When C6H14Cl2CuN6O4 [P21/c] is calculated with r2SCAN+rVV10, the volume is 9.4 Å³/atom. As measured, it has a volume of 9.93 Å³/atom (293 K, diffraction).

We ran r2SCAN+rVV10 on the rubidium lithium gadolinium iodide Rb2LiGdI6 [Fm-3m, #225] and found that its volume is 41.5 Å³/atom.

When the calcium cobalt platinum nitride Ca2CoPtN [P4/mmm, #123] is calculated with r²SCAN, the volume is 17.4 Å³/atom.

We ran r²SCAN on the Sc-Mo-Rh compound ScMoRh6 [P4/mmm, #123] and found that its volume is 14.4 Å³/atom.

When YMgZn11 [C2/m] is calculated with r²SCAN, the volume is 15.7 Å³/atom.

We ran r²SCAN on Pd4P [Pm] and found that its volume is 14.8 Å³/atom.

We ran r²SCAN on the Pd-Au compound Pd2Au3 [Cmcm, #63] and found that its volume is 16.5 Å³/atom.

When the Sc-Ag-Zn compound Sc3AgZn2 [P4/mmm, #123] is calculated with r²SCAN, the volume is 18.9 Å³/atom.

We ran r2SCAN+U+rVV10 on the sodium molybdenum bromide Na3MoBr8 [C222, #21] and found that its volume is 29.8 Å³/atom.

When the Cu-Au-Zn-Al compound Cu2AuZnAl [P2_1/m, #11] is calculated with r²SCAN, the volume is 15.0 Å³/atom.

We ran r²SCAN on the cerium nickel phosphide Ce2Ni12P7 [P-6, #174] and found that its volume is 12.5 Å³/atom.

When the Ag-Zn-Al compound Ag5ZnAl [Cmcm, #63] is calculated with r²SCAN, the volume is 17.1 Å³/atom.

When the hafnium iridium germanide Hf2IrGe2 [P4/mbm, #127] is calculated with r²SCAN, the volume is 17.1 Å³/atom.

We ran r²SCAN on V6SiSb [Pm-3, #200] and found that its volume is 13.8 Å³/atom.

We ran r2SCAN+rVV10 on the potassium thallium copper chloride KTlCu2Cl6 [R-3, #148] and found that its volume is 26.7 Å³/atom.

We ran r²SCAN on the sodium manganese titanium sulfide NaMnTiS4 [P2/m, #10] and found that its volume is 20.8 Å³/atom.

When the rubidium cerium praseodymium selenide Rb3CePr2Se6 [C2/m, #12] is calculated with r2SCAN+rVV10, the volume is 32.8 Å³/atom.

When the Nb-Ni-Ga compound NbNi5Ga4 [P4/mmm, #123] is calculated with r²SCAN, the volume is 12.3 Å³/atom.

We ran r²SCAN on Ac3UO6Cl3 [P63/m] and found that its volume is 18.5 Å³/atom.

We ran r2SCAN+U+rVV10 on the cesium thallium iron chloride CsTlFe2Cl8 [C2/m, #12] and found that its volume is 31.8 Å³/atom.

We ran r²SCAN on the Ta-Pd-Au compound TaPdAu4 [C2/m, #12] and found that its volume is 16.8 Å³/atom.

When the silver zinc zirconium fluoride Ag2ZnZr2F14 [C2/m, #12] is calculated with r²SCAN (remark: Its Ag is formally divalent, but has no moment here. Opposed spins weren't tried, and may lie lower and have a far wider gap, so this state and its values may be false), the volume is 14.4 Å³/atom.

We ran r²SCAN on the palladium zinc antimonide Pd5Zn2Sb [Fmm2, #42] and found that its volume is 15.3 Å³/atom.

We ran r²SCAN on Sr2Ir2Si2B [C2/m, #12] and found that its volume is 20.4 Å³/atom.

When the Rh-Pt-Zn compound Rh2Pt6Zn [P4_2/mnm, #136] is calculated with r²SCAN, the volume is 14.7 Å³/atom.

We ran r2SCAN+rVV10 on the lanthanum yttrium selenide La4YSe5 [I4/m, #87] and found that its volume is 27.2 Å³/atom.

When the Ce-Mg-Cu compound Ce2MgCu2 [P4/mbm, #127] is calculated with r²SCAN, the volume is 23.4 Å³/atom.

When KTaOI4 [C2, #5] is calculated with r2SCAN+rVV10, the volume is 32.3 Å³/atom.

When K3ZnBr5 [I4/mcm] is calculated with r2SCAN+rVV10, the volume is 31.0 Å³/atom.

We ran r2SCAN+rVV10 on La3BiNTe [P2_1/m, #11] and found that its volume is 33.5 Å³/atom.

When the La-Ir-Ga compound La2IrGa3 [Cm, #8] is calculated with r²SCAN, the volume is 22.5 Å³/atom.

When the strontium calcium manganese bromide SrCa2MnBr8 [P2/m, #10] is calculated with r2SCAN+U+rVV10, the volume is 31.7 Å³/atom.